Calculated properties

Cu2FeInSe4 (P-4m2)
functional: HSE06 hybrid DFT
calculated E_g (direct): 1.48 eV

F21H24N6RhZn6 (R-3)
functional: HSE06 hybrid DFT
calculated E_g (direct): 4.52 eV
calculated band gap with SOC: 4.41 eV

Y2SiO5 (Pnma)
functional: r2SCAN meta-GGA
calculated E_g (direct): 5.17 eV
measured: Y2SiO5 (C2/c): optical gap = 6.69 eV (8 K)

Au3Cu3Se8Ta2 (R3m)
functional: HSE06 hybrid DFT
calculated E_g (direct): 2.43 eV
density: 6.01 g/cm3

CrMoS2Se2 (P-6m2)
functional: HSE06 hybrid DFT
calculated E_g (direct): 0.78 eV

Sc2Mo3O12 (Pbcn)
functional: r2SCAN meta-GGA
calculated E_g (direct): 4.14 eV

orthorhombic perovskite potassium niobate
functional: HSE06 hybrid DFT
calculated E_g (direct): 4.36 eV

BaSr3O4 (R-3)
functional: HSE06 hybrid DFT
calculated E_g (direct): 4.32 eV